Ba₃Cr₂MoO₉ (space group P6₃/mmc, hexagonal) by DFT (r2SCAN) -> bulk modulus B0 141 GPa
Be₂SnGeAs₄ (space group I-4, tetragonal) by DFT (r2SCAN) -> magnetization M 0.00 Bohr magnetons per atom
Be (space group P63/mmc) by DFT (r2SCAN) -> D_calc 1.89 g cm⁻³, formation energy with respect to competing phases -1 meV/atom, cohesive energy Ec 3.80 eV/atom, N(EF) 0.06 per eV per atom; vs measured: density 1.85 g/cm³ (α), cohesive energy 77.5 kcal/mol (298 K)
AgCuCdSiS4 (space group I-4), (001) surface by r²SCAN+rVV10 (remark: may be polar) -> E_surf 1.31 J m-2
Sr₃Ta₂O₈ (space group C2/c, monoclinic) by hybrid DFT (HSE06) -> calculated direct band gap 5.67 eV, D_calc 6.28 g cm⁻³, formation energy with respect to competing phases 48 meV/atom
Mg₃BN₃ (space group P4/mmm, tetragonal), interstitial carbon by the study of a defect in HSE06 (with r²SCAN's lattice and size correction) -> EC − ED (HSE06) 0.26 eV, min(ET − EV, EC − ET) for the deepest defect level in HSE06 0.26 eV
Ca₃Pt₂Ga₂ (space group Pbcm, orthorhombic), (111) surface by DFT (r2SCAN) -> work function Φ 2.86 eV
Al4GeS4 (space group F-43m), neutral S vacancy, S-rich by DFT (r2SCAN) -> ΔEf 3.66 eV
ZrNb₅C₅ (space group C2/m, monoclinic), (201) surface by DFT (PBEsol) -> work function Φ 3.47 eV
La₂Pt₃Sn₅ (space group Cmc2₁, orthorhombic) by DFT (r2SCAN) -> heat of formation -0.87 eV/atom
spinel ZnGa₂O₄ (space group Fd-3m, cubic) by hybrid DFT (HSE06) -> K_HSE06 196 GPa, shear modulus calculated with the HSE06 hybrid functional 89 GPa, HSE06 Young's modulus 232 GPa; vs measured: bulk modulus 233 GPa (spinel), Young's modulus 227 GPa (polycrystal)
Sc₂OSe₂ (space group C2/m, monoclinic) by G0W0 from r²SCAN -> calculated Eg (G0W0) 2.54 eV
Pr₃Sn (space group Pm-3m, cubic) by DFT (r2SCAN) -> heat of formation -0.52 eV/atom
Mg₇Ni₁₆SnO₃₂ (space group I-42m, tetragonal) by r²SCAN+U -> D_calc 5.09 g cm⁻³, formation energy with respect to competing phases 64 meV/atom, N(EF) 0.19 per eV per atom
orthorhombic Ba₂SiO₄ (space group Pnma, orthorhombic) by hybrid DFT (HSE06) -> calculated direct band gap 6.42 eV, calculated E_gap with SO coupling 6.42 eV
Cu₂ZnGeTe₃S (space group Cm, monoclinic), (130) surface by r²SCAN+rVV10 -> semilocal electron affinity χ = E_vac − EC 4.50 eV, E_vac − E_VBM (semilocal DFT) 4.60 eV
Sb14Te13Se8 (space group R-3) by HSE06 with spin-orbit coupling -> decrease in the HSE06 bandgap on including SOC 0.33 eV
Au₂TlSb₂ (space group C2/m, monoclinic), (20-1) surface by RPBE (remark: relaxed again to a c axis 16% longer than its try's) -> RPBE-calculated hydrogen adsorption energy ΔE_H* 0.58 eV, RPBE-calculated sulfur adsorption energy ΔE_S* 0.13 eV, DFT-RPBE ΔΔE_ads(H − S) 0.45 eV
Cu₂CdSiTeSe₃ (space group Cm, monoclinic) by hybrid DFT (HSE06) -> calculated direct band gap 1.38 eV
Ta₃AlC (space group Cmcm, orthorhombic) by revTPSS -> heat of formation -0.49 eV/atom
PdAsSe (space group P213) by revTPSS -> D_calc 7.62 g cm⁻³, N(EF) 0.49 per eV per atom; vs measured: PdAsSe (kalungaite, Pa-3): density 7.59 g/cm³ (calculated from X-ray cell, natural mineral)
Heusler Ni₂HfGa, (110) surface by DFT (r2SCAN) -> adsorption energy of the undissociated NH₃ molecule with the r²SCAN meta-GGA -1.37 eV
Bi₂(SeO₃)₃ (space group Pnma, orthorhombic), (011) surface by DFT (r2SCAN) -> E_surf 0.22 J m-2
L21 ScNi₂Ga by DFT (r2SCAN) -> volume per atom 13.4 Å^3/atom; vs measured: volume 13.67 Å³/atom (diffraction)